Calculated properties

Task: estimate the MACE-MPA-0 (machine-learned potential) result for HfSiGe2O8 in C2/m, monoclinic (C2/m chemical order, 33% hetero-pairs).
Answer: cell volume per atom 10.0 Å^3/atom

Q: What does LDA give for Sn2InCo4Sb in I4/mmm, tetragonal?
A: The cell volume per atom is 16.1 Å^3/atom.

Q: What does PET-OMat-S (machine-learned potential) give for WPO4F in C2/c, monoclinic (biaxial ε_∥ = +2%, (001) plane)?
A: The cell volume per atom is 14.7 Å^3/atom.

Experiment gives TiPdGe (P-62m) a volume of 15.52 Å³/atom (293 K, diffraction).
Task: estimate the revTPSS result for TiPdGe in F-43m.
Answer: cell volume per atom 17.1 Å^3/atom

Q: What does r2SCAN+D3(BJ) give for LuI3 in P63/m, hexagonal?
A: The cell volume per atom is 43.0 Å^3/atom.

Q: What does HSE06 give for Cs4WO5 in I4?
A: The cell volume per atom is 24.0 Å^3/atom.

Task: estimate the r²SCAN result for BiSnY4S2 in P2/m, monoclinic.
Answer: cell volume per atom 26.0 Å^3/atom

Q: What does HSE06 give for Ga2Co4TaSc in P-6m2, hexagonal (remark: doubtful)?
A: The cell volume per atom is 14.7 Å^3/atom.